Computed values

GaSb3Se4Te2 (R3m), +1.6% biaxial strain in the (0001) plane, other dimensions held | rVV10 | calculated band gap: 0.00 eV
zirconium carbosulfide MAX phase, (10-10) plane strained biaxially by +1.5% | PBEsol | calculated band gap: 0.00 eV [observed: unstrained Zr2CS (211 MAX phase, hexagonal, P63/mmc): band gap = 0 eV (metallic, no gap)]
Mg2CdO3 (Immm, #71) | TASK | calculated band gap: 1.73 eV
Nb2TiSiC4 (P3m1, #156), +2.4% strain along the [11-20] axis, no transverse cell relaxation | r2SCAN+SOC | calculated band gap: 0.00 eV
Pt3Pd (Cmmm) | AM05 | calculated band gap: 0.00 eV
Mo4AlGeC2 (P-6m2, #187) | HSE06 | calculated band gap: 0.00 eV
CdIn2SiAs3P (Cm, #8) | DD-RSH-CAM | calculated band gap: 1.15 eV
TiRh4Zn2Mg (P4/mmm, #123) | LDA+SOC | calculated band gap: 0.00 eV
Co2MnNiB2 (Fmm2), +2.25% shear strain between [001] and [100] | MN15-L (remark: doubtful) | calculated band gap: 0.00 eV
NaBC (P63/mmc, #194), under biaxial strain of +3% in the (0001) plane, other dimensions fixed | HSE06 | calculated band gap: 1.92 eV
Sn3Pb5O12 (P1, #1), (001) plane strained biaxially by +1% | DD-r2SCANH+SOC | calculated band gap: 1.94 eV
LaSF (lanthanum fluorosulfide) (P-6m2, #187), using the LaSeF cell parameters | HSE06 | calculated band gap: 2.67 eV [observed: unstrained LaSF (P4/nmm): optical gap = 2.8 eV (at an unstated temperature)]
LiHfNO (Pmmn, #59) | TPSSh | calculated band gap: 2.77 eV
AuIn2Sn2Sb (R-3m, #166) | optPBE-vdW | calculated band gap: 0.00 eV
CdPbSeTe (P3m1, #156), P = 3 GPa | rVV10 | calculated band gap: 0.00 eV
ScCu3Ga2O6 (P-3m1), on the lattice of ScCu3In2O6 | HSE06 | calculated band gap: 1.60 eV
In4P3Sb (I-42m, #121) | HISS | calculated band gap: 1.21 eV
ZrMoN2 (P312, #149), using the TiMoN2 cell parameters | HSE06 | calculated band gap: 0.00 eV
Mo3WN4 (P-6m2, #187), +1.6% strain along the [11-20] axis, no transverse cell relaxation | HSE06 | calculated band gap: 0.00 eV
LaAgSi (I41md, #109), using the LaZnSi cell parameters | HSE03 | calculated band gap: 0.00 eV
InAl4As4Sb (R3m, #160) | LDA | calculated band gap: 0.66 eV
Au2SnTe3 (Cmc21, #36) | HSE06+D3(BJ) (remark: doubtful: the cells may differ in a second way, such as a distortion that only some of them made, so their differences needn't come from the stated change) | calculated band gap: 0.00 eV
Pb3CdSe4 (C2/m, #12) | HSE12 | calculated band gap: 1.37 eV
Ga2GeSe (I-42d, #122) | HISS | calculated band gap: 1.62 eV
TaNbC2 (Pmmn, #59) | HSE06 | calculated band gap: 0.00 eV
TiB3N4 (Pm, #6) | MGGAC | calculated band gap: 0.00 eV
KTlSe3 (Cmc21, #36) | HSE06 | calculated band gap: 1.20 eV
Ti2InC MAX phase, -0.75% strain applied along the [0001] axis | LDA (VWN) | calculated band gap: 0.00 eV [observed: unstrained Ti2InC (P63/mmc): band gap = 0 eV (a metal, no gap)]
Sr5AsP7 (Cm, #8) | HSE06 | calculated band gap: 1.75 eV
InAl5P3Bi3 (P3m1, #156) | optB88-vdW | calculated band gap: 0.00 eV
RbBaSrO6Br (R3m, #160), using the RbBaSrO6I cell parameters | HSE06 | calculated band gap: 2.54 eV
BaSn2Te3 (P-3m1, #164), using the SrSn2Te3 cell parameters | HSE06 | calculated band gap: 1.06 eV